DFT results

BLYP predicts that HfPd (space group Pmma) has an average DOS within approximately ±0.4 eV of the Fermi level of 0.899 states/eV per atom.

PBEsol+DMFT predicts that Hf2VS2Se4 (space group P-3m1, trigonal) (+1.6% strain applied along the [0001] axis) has a largest long-lived d-shell local moment in the paramagnetic state of 0.973 μ_B, a maximum instantaneous local moment of a d shell of 1.986 μ_B and a quasiparticle mass renormalisation of 1.934.

r2SCAN predicts that Mo4TaN4 (space group I4/m, tetragonal) has a formation energy per atom of -0.51 eV/atom.

PBEsol predicts that Pb2BeSTe2 (space group I4/mmm, tetragonal) has an electron band mass of 0.25 mₑ.

HSE06+BSE gives Mg2Ta2O7 (space group C2/m, monoclinic) (-1% strain applied along the [100] axis) a binding energy E_b of the lowest-energy direct exciton of 1.159 eV, a lowest bright exciton energy of 4.402 eV, a photon energy at which the absorption coefficient reaches 10 μm⁻¹ of 4.528 eV, an optical reflectance for 589 nm light of 10.79 % and a n at 589 nm of 1.978.

r2SCAN predicts that alpha-tungsten monoboride (at 10 GPa) has an average DOS within approximately ±0.2 eV of the Fermi level of 0.275 states/eV per atom.

PBEsol gives Hf4BC3 (space group Pm-3m, cubic) a ν_VRH of 0.217, a longitudinal acoustic velocity (polycrystalline average) of 5.992 km s⁻¹, a transverse elastic wave velocity in the polycrystal of 3.601 km s⁻¹ and a Debye temperature from elastic constants of 510.5 K.

rVV10 gives Sr3In2O4Te2 (space group R-3m, rhombohedral) (at 3 GPa) an a of 3.633 Å, a c-axis lattice parameter of 57.15 Å, a crystal density of 6.191 g/cm3, a mean nearest-neighbor separation of 2.670 Å, a minimum distance from Sr to its nearest neighbors of 2.532 Å and a distance from Sr to its farthest first-shell neighbor of 2.571 Å.

PET-OMat-S (machine-learned potential) predicts that CuZrP2 (space group P4/nmm, tetragonal) has an atomic volume of 15.0 Å³/atom.

MS0 gives orthorhombic calcium zirconium oxide (space group Pnma, orthorhombic) (+1.6% strain applied along the [010] axis) an atomic volume of 13.1 Å³/atom. In the lab, unstrained CaZrO3 (Pnma) shows a volume of 12.87 Å³/atom (diffraction).

PBEsol gives SrCrMoO6 (space group Cm, monoclinic) a net magnetic moment μ of 0.22 μ_B/atom.

PBEsol predicts that K2PdO2 (space group Cmc21) has a calculated band gap E_g of 1.41 eV.

r2SCAN gives Co4Cu3 (space group I4/mmm, tetragonal) (-2% strain applied along the [100] axis) a calculated band gap E_g of 0.00 eV.

r2SCAN predicts that SrPdCuZn (space group R3m) has a bulk modulus B_0 of 57 GPa.

SevenNet-l3i5+D3(BJ) (machine-learned potential) predicts that CuAlTiSe4 (space group I-4, tetragonal) has a min. optical phonon freq. at Γ (imag. as negative) of 54.27 1/cm.

MACE-MPA-0 (machine-learned potential) gives LaZr2Ge (space group Cmcm, orthorhombic) a bulk modulus B_0 of 60 GPa.